| crystal | symmetry | case | theory | remark | result | observed |
|---|---|---|---|---|---|---|
| ZnCd2MgSe4 | P3m1 | - | PBE+D3(BJ) | - | calculated band gap Eg 1.06 eV | - |
| zinc-blende GaP | F-43m | - | PBEsol | - | mean electronic dielectric constant ε∞ 10.60; directionally averaged long-wavelength refractive index 3.256; ne − no 0.000 | electronic permittivity 9.075 (single crystal), refractive index 3.2 (298 K) |
| TiCo | Pm-3m | - | PBEsol | - | average DOS within approximately ±0.2 eV of the Fermi level 1.172 states/eV per atom; Fermi-surface average of vF 3.252 10⁵ m/s; C11 232.0 GPa; C12 155.1 GPa; C44 65.66 GPa | C11 203 GPa (rectangular parallelepiped resonance), C12 129 GPa (rectangular parallelepiped resonance), C44 68 GPa (rectangular parallelepiped resonance) |
| ZrSnS2Se2 | - | atomically thin sheet | LDA (VWN) | - | calculated band gap Eg 0.00 eV | - |
| chalcopyrite CdSnAs2 | I-42d | - | PET-OMat-S (machine-learned potential) | - | shear modulus (VRH average) 19.10 GPa; Young's modulus (Voigt–Reuss–Hill average) 49.82 GPa; C11 57.18 GPa; C12 33.75 GPa; C13 35.17 GPa; C33 58.39 GPa | Young's modulus 75 GPa |
| Pb3ZrTi2O9 | Pmm2 | - | LDA | - | calculated band gap Eg 2.02 eV | - |
| AlGa2YN4 | P2/m | - | PET-OMAD-S (machine-learned potential) | - | enthalpy of formation -0.75 eV/atom | - |
| Tl2PbSnICl5 | Pmmm | - | LDA | - | harmonic average of the effective mass of holes over crystal directions 0.121 m_e | - |
| GaAlCu2O4 | Imm2 | biaxial ε∥ = +0.5%, (001) plane | r2SCAN | - | energy relative to the unstrained structure 0.644 meV/atom; avg. in-plane stress (+ = tension) 2.232 GPa | - |
| GaZn3 | Immm | biaxial ε∥ = -1%, (001) plane | MACE-MPA-0 (machine-learned potential) | - | energy relative to the unstrained structure 0.745 meV/atom; avg. in-plane stress (+ = tension) -0.764 GPa | - |
| Pb4Ta4C5Ge3 | P3m1 | - | vdW-DF-C09 | - | average DOS within approximately ±0.4 eV of the Fermi level 0.526 states/eV per atom | - |
| TaNbS5 | I4mm | - | MACE-MPA-0 (machine-learned potential) | without LO-TO splitting | maximum zone-center phonon frequency (no LO-TO splitting) 473 cm^-1 | - |
| ZrPtS4 | C2/m | +1.6% uniaxial strain along [001] | optB88-vdW | - | conduction-band effective mass 0.38 m_e | - |
| Lu4C2TeSe | R3m | - | PBEsol | - | mean atomic volume 24.4 Å^3/atom | - |
| Co4MoAl | F-43m | - | LDA | - | average DOS within approximately ±0.2 eV of the Fermi level 1.394 states/eV per atom; largest local magnetic moment (spin contribution) 0.001 μ_B | - |
| Ba2YFe3O7 | C2/m | - | PBE+U | - | largest local magnetic moment (spin contribution) 4.160 μ_B | - |
| Ti3ZrO8 | Pm | - | HSE06 | - | calculated band gap Eg 4.52 eV | - |
| Sn3HfS8 | R-3m | - | PBE | - | harmonic average of the effective mass of holes over crystal directions 1.040 m_e | - |
| SnSr6GeO2 | Pmma | ordering with Pmma symmetry, 33% of pairs unlike | PBEsol | - | mean atomic volume 25.8 Å^3/atom | - |
| ordered Mg0.5Zn0.5 | P63/mmc | +2.4% strain applied along the [0001] axis | PBE | - | calculated band gap Eg 0.00 eV | unstrained Mg0.5Zn0.5 (phase not stated): band gap 0 eV (metallic, no gap) |
| Ge2BiSbTe5 | P1 | ordering with P1 symmetry, 44% of pairs unlike | PET-OMat-S (machine-learned potential) | - | E − E(Cm ordering) -1.522 meV/atom | - |
| ordered Si0.5Ge0.25Sn0.25 | Pmm2 | [100]–[001] shear strain: +4.5% | GFN1-xTB (tight binding) | - | energy relative to the unstrained structure 4.946 meV/atom; shear stress τ 1.443 GPa | - |
| SnSi5Ge6 | C2 | - | AM05 | - | harmonic average of the effective mass of holes over crystal directions 0.120 m_e | - |
| face-centered cubic Cu | - | - | LDA | doubtful | crystal density 9.649 g/cm3 | density 8.96 g/cm³ (cubic, 298 K) |
| Ag2GeO2 | C2/c | +3% uniaxial strain along [001] | PBEsol | - | unit-cell parameter a 8.095 Å; b-axis length 8.510 Å; c 5.695 Å; crystal density 6.941 g/cm3; average distance from each atom to its closest neighbor 1.993 Å; minimum first-shell coordination distance d_min of O 1.918 Å | - |
| Ge2SbGaTe5 | P3m1 | biaxial ε∥ = -3%, (0001) plane | rev-vdW-DF2 | - | mean atomic volume 27.5 Å^3/atom | - |
| ordered CdSe0.25Te0.75 | Cm | biaxial ε∥ = -2.4%, (100) plane | r2SCAN | - | mean atomic volume 32.7 Å^3/atom | - |
| zinc blende Si0.5Ge0.5 | - | biaxial ε∥ = +1.5%, (001) plane | PBE | - | crystal density 3.712 g/cm3; average distance from each atom to its closest neighbor 2.446 Å; minimum first-shell coordination distance d_min of Si 2.446 Å; d_max from Si to its first coordination shell 2.446 Å; (001) out-of-plane strain -1.076 % | - |
| ordered W0.5Mo0.5O3 | - | atomically thin sheet, biaxially strained in plane by -0.8% | PBEsol | doubtful: the gap is so narrow that the bands may be crossed or inverted | calculated minimum vertical band gap 0.900 eV | - |
| Sn2NaAs2 | R-3m | - | LDA | - | mean atomic volume 24.7 Å^3/atom | volume 25.55 Å³/atom (diffraction) |
| CoFe3B4 | Pc | - | PBEsol | - | crystal density 7.219 g/cm3; average distance from each atom to its closest neighbor 1.951 Å; unit-cell parameter a 4.108 Å; b-axis length 4.108 Å; c 7.634 Å; angle β between the conventional lattice vectors a and c 105.6 degrees | - |
| VTaN | P3m1 | - | r2SCAN | - | average DOS within approximately ±0.2 eV of the Fermi level 0.484 states/eV per atom; Fermi-surface average of vF 4.683 10⁵ m/s | - |